Calculated properties

According to PBE, Al2CuRh (P4/mmm) has a V/N of 13.5 Å3/atom.

According to MACE-MPA-0 (machine-learned potential), an isolated sheet of ReMoS4 (+0.5% uniaxial strain along a shortest lattice vector) has a lowest Γ-point phonon frequency excluding acoustic modes (imaginary reported as negative) of 123.2 cm^-1.

According to Stillinger-Weber (force field), an isolated sheet of ordered W0.5Mo0.5S2 (+0.75% biaxial strain in its plane) has a total energy per atom referenced to zero strain of 1.421 meV per atom and a mean normal membrane stress (tension positive) of 1.054 N/m.

According to PBE, AlGa2SbAs2 (P3m1) (-1% uniaxial strain along [11-20]) has an average Poisson strain of 0.254 %.

According to rSCAN, rock-salt LuS (Fm-3m) (-3% biaxial strain in the (110) plane) has a V/N of 18.6 Å3/atom. Measurements on unstrained LuS (Fm-3m) find a volume of 18.82 Å³/atom (diffraction).

According to PBEsol, InSc2Y3N6 (P3m1) has a directionally averaged hole effective mass (harmonic mean) of 0.422 m₀.

According to rSCAN, SnSi3C2Ge2 (Pm) has an average DOS within approximately ±0.2 eV of the Fermi level of 0.034 states/eV per atom.

According to rigid-ion Morse (force field), BaSrTi2O6 (BST50) (Fm-3m) has a V/N of 12.5 Å3/atom.

According to PET-OMat-S (machine-learned potential), Mo2TaN3 (P-3m1) (at 6 GPa) has a V/N of 10.2 Å3/atom.

According to PBE, ordered Ga0.5Al0.5N (P3m1) (+1% biaxial strain in the (0001) plane) has a unit cell dimension a of 3.204 Å, a lattice constant c of 15.34 Å, a density of 4.555 g/cc, an average nearest-neighbour interatomic distance of 1.931 Å, a shortest bond length from Al to its first coordination sphere of 1.909 Å and a d_max from Al to its first coordination shell of 1.936 Å.

At the revTPSS level, NiAgFe6 (P-6m2) shows a magnetic moment of 1.93 Bohr magnetons per atom.

At the PET-OMat-S (machine-learned potential) level, PbNbCSn (P3m1) shows a K0 of 59 GPa.

At the PET-OMat-S (machine-learned potential) level, SrCo2 (Fd-3m) shows a lowest Γ-point phonon frequency excluding acoustic modes (imaginary reported as negative) of -62.74 cm^-1.

According to EAM (force field), Al2CuCo (R3m) (remark: doubtful: it relaxed to a cell whose proportions differ from the given one's by over 8%) has a K0 of 88 GPa.

According to HSE06@PBE, an isolated sheet of BiSb3Se4Te2 (+0.8% biaxial strain in its plane) has an ionization energy of 5.91 eV.

At the LDA level, MnTiLa2O6 (Fm-3m) shows a V/N of 11.0 Å3/atom.

According to LDA, MnCdSeTe (Cm) (+0.75% uniaxial strain along [100]) has a magnetic moment of 0.00 Bohr magnetons per atom.

At the r2SCAN level, ordered CoGe0.25Si0.75 (P21) shows a V/N of 11.7 Å3/atom.

At the PBE+U level, Cr2Na6O7 (Pc) shows a magnetic moment of 0.27 Bohr magnetons per atom.

At the r2SCAN level, ordered Sn1.5Si1.5N4 (Pm) shows a shortest bond length from N to its first coordination sphere of 1.714 Å and a d_max from N to its first coordination shell of 2.016 Å.

According to MACE-MPA-0 (machine-learned potential), GaInSeTe (Ima2) (remark: without LO-TO splitting) has a highest-frequency Γ mode without LO–TO splitting of 238 cm^-1.

According to PBEsol, Ni (nickel) has an average DOS within approximately ±0.2 eV of the Fermi level of 1.659 states/eV per atom, an average electron speed at the Fermi level of 2.849 10⁵ m/s, a spin polarisation near the Fermi level of -79.51 %, a polycrystalline shear modulus in the Voigt-Reuss-Hill approximation of 107.8 GPa, an E_Hill of 279.4 GPa and a c11 of 317.6 GPa. Experimentally, it has a shear modulus of 76 GPa (typical value), a Young's modulus of 207 GPa (fcc, average) and a C11 of 248.1 GPa (single crystal, 300 K).

According to PET-MAD-S 1.6 (machine-learned potential), RbBr2F (P4/mmm) has a c44 of 0.39 GPa and a Poisson's ratio from the Hill-averaged bulk and shear moduli of 0.374.

At the PBEsol level, Sn2SeTe (R-3m) shows a V/N of 28.6 Å3/atom.